First-principles data

We ran r2SCAN meta-GGA on TiRhSi in Pnma, #62 and found that its volume is 14 Å³/atom.

When barite-type BaMnO₄ is calculated with HSE06 hybrid DFT, the volume is 15 Å³/atom. As measured, it has a volume of 15.10 Å³/atom (diffraction).

We ran HSE06+D3 on RbBiZnTe₃ in Cmcm, #63 and found that its volume is 32 Å³/atom.

We ran r2SCAN meta-GGA on TaWRe₂ in Fm3̄m, #225 and found that its volume is 16 Å³/atom.

When Ho₂Ni₂In in Cmmm, #65 is calculated with r2SCAN+rVV10, the volume is 19 Å³/atom.

When Cu₃Ge in Pm3̄m, #221 is calculated with r2SCAN meta-GGA, the volume is 12 Å³/atom.

When uvarovite garnet Ca₃Cr₂Si₃O₁₂ is calculated with r2SCAN+U, the volume is 11 Å³/atom. Measurements on Ca3Cr2Si3O12 (Ia-3d) find a volume of 10.79 Å³/atom (diffraction).

When Sc₂Zr₃N₄ in C2/m, #12 is calculated with r2SCAN+rVV10, the volume is 13 Å³/atom.

We ran r2SCAN meta-GGA on Sr₂SnS₄ in Ama2, #40 and found that its volume is 27 Å³/atom. In the lab, it shows a volume of 26.61 Å³/atom (diffraction).

When Na₂MgSnTe₄ in I222, #23 is calculated with r2SCAN+rVV10, the volume is 31 Å³/atom.

When Zr₆TlAl in P4/mmm, #123 is calculated with r2SCAN meta-GGA, the volume is 22 Å³/atom.

When AuAs₂ in C2/c, #15 is calculated with r2SCAN meta-GGA, the volume is 22 Å³/atom.

We ran r2SCAN+rVV10 on Cu2HgSiTe4 in I-4 and found that its volume is 28 Å³/atom.

We ran r2SCAN meta-GGA on NbAu₃ in Pmmn, #59 and found that its volume is 17 Å³/atom.

When La₄CoIn in F4̄3m, #216 is calculated with r2SCAN+rVV10, the volume is 29 Å³/atom.

When LaAsS₄ in P2₁/m, #11 is calculated with rev-vdW-DF2, the volume is 26 Å³/atom.